Computed values

LiBr (space group P63/mmc)
functional: DFT (PBE)
remark: without LO-TO splitting
highest phonon wavenumber at q = 0 (without LO–TO splitting): 377 cm-1
measured: LiBr (Fm-3m): highest zone-centre phonon = 170 cm⁻¹ (film, far-infrared transmission)

4H-SiC, strained +3.6% in shear between [11-20] and [1-100]
functional: DFT (PBEsol)
remark: without LO-TO splitting
highest phonon wavenumber at q = 0 (without LO–TO splitting): 906 cm-1
measured: unstrained SiC (3C (zinc blende), F-43m): highest zone-centre phonon = 797.5 cm⁻¹ (292 K, FTIR reflectance)

PbSi6C7 (space group R3m)
functional: MACE-MPA-0 (machine-learned potential)
remark: without LO-TO splitting
highest phonon wavenumber at q = 0 (without LO–TO splitting): 842 cm-1

BaS (space group F-43m)
functional: DFT-LDA
remark: without LO-TO splitting
highest phonon wavenumber at q = 0 (without LO–TO splitting): 203 cm-1
measured: BaS (Fm-3m): highest zone-centre phonon = 150 cm⁻¹ (infrared reflection TO mode)

HfVTiN3 (space group P3m1)
functional: MACE-MPA-0 (machine-learned potential)
remark: without LO-TO splitting
highest phonon wavenumber at q = 0 (without LO–TO splitting): 495 cm-1

LaAl4 intermetallic (space group I4/mmm), constrained to the SrAl4 lattice
functional: PET-OMat-S (machine-learned potential)
remark: without LO-TO splitting
highest phonon wavenumber at q = 0 (without LO–TO splitting): 339 cm-1

marcasite-type FeSe2 (space group Pnnm), -1% biaxial strain in the (010) plane
functional: WC
remark: without LO-TO splitting
highest phonon wavenumber at q = 0 (without LO–TO splitting): 337 cm-1

InAlPSb (space group Pmm2)
functional: PET-OMat-S (machine-learned potential)
remark: without LO-TO splitting
highest phonon wavenumber at q = 0 (without LO–TO splitting): 352 cm-1

InGa2AlAs4 (space group P-4m2), -3.6% uniaxial strain along [100]
functional: r2SCAN meta-GGA
remark: without LO-TO splitting
highest phonon wavenumber at q = 0 (without LO–TO splitting): 385 cm-1

L12 Fe3Ga (space group Pm-3m), -2.4% uniaxial strain along [001]
functional: PET-OMat-S (machine-learned potential)
remark: without LO-TO splitting
highest phonon wavenumber at q = 0 (without LO–TO splitting): 281 cm-1

WNi2Al intermetallic (space group Fm-3m), P = 8 GPa
functional: PET-OMAD-S (machine-learned potential)
remark: without LO-TO splitting
highest phonon wavenumber at q = 0 (without LO–TO splitting): 324 cm-1

CoSe (cobalt selenide) (space group P6_3/mmc)
functional: DFT (PBEsol)
remark: without LO-TO splitting
highest phonon wavenumber at q = 0 (without LO–TO splitting): 254 cm-1

Sn3GeSi2N8 (space group Pm)
functional: SevenNet-0 (machine-learned potential)
remark: without LO-TO splitting
highest phonon wavenumber at q = 0 (without LO–TO splitting): 896 cm-1

cubic WO3, uniaxially strained by -3% along [110]
functional: WC
remark: without LO-TO splitting
highest phonon wavenumber at q = 0 (without LO–TO splitting): 632 cm-1

NaLaSbI (space group P4/mmm)
functional: PET-OMat-S (machine-learned potential)
remark: without LO-TO splitting
highest phonon wavenumber at q = 0 (without LO–TO splitting): 119 cm-1

BiScO3 (bismuth scandium oxide) (space group P4mm), P = 12 GPa
functional: DFT (PBEsol)
remark: without LO-TO splitting
highest phonon wavenumber at q = 0 (without LO–TO splitting): 709 cm-1

CsCl-type CoSi (space group Pm-3m)
functional: PW91
remark: without LO-TO splitting
highest phonon wavenumber at q = 0 (without LO–TO splitting): 253 cm-1
measured: CoSi (B20 cubic, P213): highest zone-centre phonon = 423.4 cm⁻¹ (single crystal, 40 K, inelastic neutron scattering)

Cs2AgScF6 (space group Fm-3m)
functional: DFT (PBEsol)
remark: without LO-TO splitting
highest phonon wavenumber at q = 0 (without LO–TO splitting): 502 cm-1

Zr3PtSi4 (space group Pm)
functional: SevenNet-0 (machine-learned potential)
remark: without LO-TO splitting
highest phonon wavenumber at q = 0 (without LO–TO splitting): 374 cm-1

Hf2ZrS6 (hafnium zirconium sulfide) (space group P-3m1), +1.5% strain along [1-100], no Poisson relaxation
functional: r2SCAN+D3(BJ)
remark: without LO-TO splitting
highest phonon wavenumber at q = 0 (without LO–TO splitting): 349 cm-1

HfSnSi2O8 (space group P2)
functional: DFT (PBE)
remark: without LO-TO splitting
highest phonon wavenumber at q = 0 (without LO–TO splitting): 884 cm-1

HfZrV2W2 intermetallic (space group Pmma)
functional: PET-OMAD-S (machine-learned potential)
remark: without LO-TO splitting
highest phonon wavenumber at q = 0 (without LO–TO splitting): 325 cm-1

NbSe2, sheet, +3.6% biaxial strain in its plane
functional: DFT (PBE)
remark: without LO-TO splitting
highest phonon wavenumber at q = 0 (without LO–TO splitting): 257 cm-1

Li18Sn5Si3 (lithium tin silicide) (space group P3m1)
functional: PET-OMat-S (machine-learned potential)
remark: without LO-TO splitting
highest phonon wavenumber at q = 0 (without LO–TO splitting): 417 cm-1